Task: estimate the TM result for Ag2CdTe4Ti [I-42m, #121].
Answer: V/N 31.6 Å3/atom

Q: What does r2SCAN+SOC give for Ag2Ca3Ga [P4/mmm, #123]?
A: The V/N is 24.7 Å3/atom.

Task: estimate the HSE result for BaCa2Sb2Sr [I4mm, #107].
Answer: V/N 36.4 Å3/atom

Task: estimate the PET-MAD-S 1.6 (machine-learned potential) result for AgScAu2Si2 [Amm2].
Answer: V/N 17.4 Å3/atom

Task: estimate the HSE result for AgI4In [I-4, #82] (at 3 GPa).
Answer: V/N 35.9 Å3/atom

Task: estimate the GGA-PBEsol result for ZnGeN2 [R-3m] (+2% biaxial strain in the (10-10) plane).
Answer: V/N 9.8 Å3/atom
When unstrained ZnGeN2 (Pna21) is measured, the volume is 11.40 Å³/atom (diffraction).

Q: What does vdW-DF-cx give for Se3SnSr2 [P-3m1, #164]?
A: The V/N is 29.6 Å3/atom.

Q: What does PET-OMat-S (machine-learned potential) give for HgYAuGa [F-43m]?
A: The V/N is 21.2 Å3/atom.

Task: estimate the HSE result for Hf2MoPt [P4/mmm, #123].
Answer: V/N 18.1 Å3/atom

Task: estimate the GGA-PBEsol result for Ba2S4Sn [Ama2, #40].
Answer: V/N 29.3 Å3/atom
In experiments on Ba2S4Sn (Pna21), the volume is 29.54 Å³/atom (diffraction).

Task: estimate the GGA-PBEsol result for AlLaZn [P4/nmm, #129].
Answer: V/N 22.4 Å3/atom

Q: What does HSE give for Ta2Si3C4Ge [R3m] (at 6 GPa)?
A: The V/N is 13.1 Å3/atom.

Task: estimate the r2SCAN+SOC result for BiHfZr [I4/mmm, #139].
Answer: V/N 23.5 Å3/atom

Task: estimate the r²SCAN result for BaH4N4Sr3 [Imm2, #44].
Answer: V/N 15.8 Å3/atom

Task: estimate the MACE-MPA-0 (machine-learned potential) result for BaO4Sr [Cmmm, #65] (+0.5% biaxial strain in the (100) plane).
Answer: V/N 16.3 Å3/atom

Q: What does AM05 give for In3Li [I4/mmm, #139]?
A: The V/N is 22.7 Å3/atom.

Q: What does PET-MAD-S 1.6+D3(BJ) (machine-learned potential) give for In2GaSb3 [P3m1]?
A: The V/N is 32.4 Å3/atom.

Task: estimate the r²SCAN result for LiBaAs [P-6m2].
Answer: V/N 27.4 Å3/atom

Task: estimate the vdW-DF2 result for Al2BGaN4 [I-42m, #121] (-1% biaxial strain in the (001) plane).
Answer: V/N 9.8 Å3/atom

Q: What does r²SCAN give for ClHSSr [P63mc, #186] (remark: doubtful: it relaxed to a cell whose proportions differ from the given one's by over 8%)?
A: The V/N is 26.9 Å3/atom.

Task: estimate the PET-OMAD-S (machine-learned potential) result for WPt2 [Immm] (+3% biaxial strain in the (001) plane).
Answer: V/N 15.6 Å3/atom

Task: estimate the r²SCAN result for Na2TlPSe4 [I-42m] (at 2 GPa).
Answer: V/N 26.3 Å3/atom

Q: What does r²SCAN give for C2Zr3 [P-3m1, #164]?
A: The V/N is 15.7 Å3/atom.

Task: estimate the PET-OMAD-S (machine-learned potential) result for In2Te4Zn [P-42m, #111].
Answer: V/N 32.9 Å3/atom

Task: estimate the vdW-DF-C09 result for half-Heusler AsIrTi (-0.5% biaxial strain in the (001) plane).
Answer: V/N 17.1 Å3/atom

Q: What does HSE06+D3(BJ) give for Se4TiZr [P2/m, #10] (-1% uniaxial strain along [010])?
A: The V/N is 21.9 Å3/atom.
As measured, unstrained Se4TiZr (P2/m) has a volume of 23.13 Å³/atom (diffraction).

Task: estimate the PET-OMat-S+D3(BJ) (machine-learned potential) result for SeTe2 [Pnnm, #58].
Answer: V/N 30.1 Å3/atom

Q: What does PET-MAD-S 1.6 (machine-learned potential) give for BaGaInMg2 [I4mm, #107]?
A: The V/N is 27.8 Å3/atom.

Q: What does r²SCAN give for Cs2CaI2Cl2 [I4/mmm]?
A: The V/N is 47.0 Å3/atom.

Task: estimate the HSE result for Cu2S2Se2SnZn [C2, #5].
Answer: V/N 21.8 Å3/atom

Task: estimate the MACE-MPA-0 (machine-learned potential) result for CGaTaTi [P-3m1, #164].
Answer: V/N 14.1 Å3/atom

Q: What does SevenNet-0+D3(BJ) (machine-learned potential) give for alpha-F2Kr [I4/mmm, #139] (at 8 GPa)?
A: The V/N is 14.3 Å3/atom.